{"formula": "Os2Se5", "sg": "C2/m", "xc": "PBEsol", "remark": "without LO-TO splitting", "highest-frequency Γ mode without LO–TO splitting [cm^-1]": 386}
{"formula": "CdPb₂S₂Se", "sg": "P3̄m1, trigonal", "xc": "PBEsol", "computed energy band gap [eV]": 0.50}
{"formula": "ZnBe₃Se₃Te", "sg": "Pm, monoclinic", "xc": "HISS", "computed minimum direct energy gap [eV]": 3.162, "direction-averaged hole mass m_h (harmonic mean) [mₑ]": 0.348}
{"formula": "Fe₂RbAs₂", "sg": "I4/mmm, tetragonal", "xc": "r²SCAN", "unit cell dimension a [Å]": 3.637, "length of lattice vector c [Å]": 15.46, "crystallographic density D_x [g/cc]": 5.636, "mean nearest-neighbor separation [Å]": 2.598, "average nearest-neighbor distance around Fe (CN = 4) [Å]": 2.381, "observed": "a = 3.871, c = 14.464 Å (tetragonal ThCr2Si2 type, 300 K, powder X-ray diffraction)"}
{"formula": "Zn₂SiO₄", "sg": "Cmmm, orthorhombic", "xc": "r²SCAN", "electron band mass [mₑ]": 0.28}
{"formula": "BaMgO2", "sg": "P4/nmm", "case": "at 12 GPa", "xc": "SCAN0", "computed minimum direct energy gap [eV]": 5.475}
{"formula": "HgBe2S2Te", "sg": "P3m1", "xc": "HSE06", "computed energy band gap [eV]": 0.00}
{"formula": "RbMgSb", "sg": "P4/nmm", "case": "at 1.5 GPa", "xc": "r²SCAN", "computed minimum direct energy gap [eV]": 1.586}
{"formula": "inverse Heusler GaFeMn₂", "sg": "F4̄3m, cubic", "xc": "r²SCAN", "electronic density of states near the Fermi level (within about 0.2 eV) [states/eV per atom]": 0.656, "⟨v_F⟩ [10⁵ m/s]": 2.327, "electron spin polarization in an energy window around E_F [%]": 34.44, "highest spin moment of any atom [μB]": 3.318}
{"formula": "Mg2C3", "sg": "Pnnm", "xc": "HISS", "computed energy band gap [eV]": 2.76}
{"formula": "SbAsS₂F₂", "sg": "Pmn2₁, orthorhombic", "xc": "r²SCAN+rVV10", "direction-averaged hole mass m_h (harmonic mean) [mₑ]": 0.988}
{"formula": "full-Heusler AlCo₂Mn", "xc": "LDA", "⟨v_F⟩ [10⁵ m/s]": 1.489, "electron spin polarization in an energy window around E_F [%]": 92.18, "highest spin moment of any atom [μB]": 2.502}
{"formula": "SnTi₂", "sg": "I4/mmm, tetragonal", "xc": "PET-OMat-S (machine-learned potential)", "remark": "without LO-TO splitting", "highest-frequency Γ mode without LO–TO splitting [cm^-1]": 245}
{"formula": "Sc₂Ca₂O₅", "sg": "P4/mmm, tetragonal", "xc": "r²SCAN", "wavenumber of the lowest-lying optical phonon at the Brillouin zone centre (negative if imaginary) [cm^-1]": -133.7, "average ε_∞": 4.002, "zero-frequency electronic refractive index (directional average)": 2.001, "birefringence (n_e − n_o)": -0.051}
{"formula": "Al3PSb2", "sg": "P3m1", "case": "-0.8% uniaxial strain along [0001]", "xc": "PBEsol", "wavenumber of the lowest-lying optical phonon at the Brillouin zone centre (negative if imaginary) [cm^-1]": 34.88, "average lattice thermal conductivity at 300 K [W/(m K)]": 18.63, "κ_L (⊥ c, 300 K) [W/(m K)]": 21.21, "isotopically pure lattice thermal conductivity κ_pure at 300 K, averaged over x, y and z [W/(m K)]": 18.87}
{"formula": "AlIn₂As₃", "sg": "Cm, monoclinic", "xc": "r²SCAN", "electronic density of states near the Fermi level (within about 0.2 eV) [states/eV per atom]": 0.360}
{"formula": "ordered Ba₀.₇₅Ca₀.₂₅O", "sg": "Cmmm, orthorhombic", "xc": "HSE06", "computed minimum direct energy gap [eV]": 3.162}
{"formula": "BGaAl3As5", "sg": "Imm2", "xc": "PBEsol", "K_0 [GPa]": 79}
{"formula": "AlB3As4", "sg": "R3m", "case": "on the lattice of AlB3P4", "xc": "HSE06", "electronic density of states near the Fermi level (within about 0.2 eV) [states/eV per atom]": 0.050}
{"formula": "Mg2PtGaO6", "sg": "R3", "xc": "MACE-MPA-0 (machine-learned potential)", "mean atomic volume [A^3/atom]": 10.6}
{"formula": "AlFeLa₂O₆", "sg": "I4/m, tetragonal", "case": "+1.5% biaxial strain in the (001) plane", "xc": "HSE06", "remark": "not the ground state", "lattice strain Δd/d_0 of the (001) planes [%]": -1.090}
{"formula": "LiKO", "sg": "F4̄3m, cubic", "xc": "LDA", "mean atomic volume [A^3/atom]": 15.1}
{"formula": "PbNa₂Se₂", "sg": "P3̄m1, trigonal", "xc": "r²SCAN", "mean atomic volume [A^3/atom]": 27.3}
{"formula": "InAg₅", "sg": "P6̄2m, hexagonal", "xc": "HSE06", "electronic density of states near the Fermi level (within about 0.2 eV) [states/eV per atom]": 0.235}